{"formula": "InAl5N6", "sg": "No. 8", "xc": "DFT (r2SCAN)", "calculated bandgap [eV]": 3.16}
{"formula": "Sr2FeO3Cl", "sg": "No. 129", "case": "-1.5% uniaxial strain along [110]", "xc": "DFT (PBEsol)", "mean atomic volume [Å^3/atom]": 15.3, "lab value": "unstrained Sr2FeO3Cl (P4/nmm): volume = 15.72 Å³/atom (diffraction)"}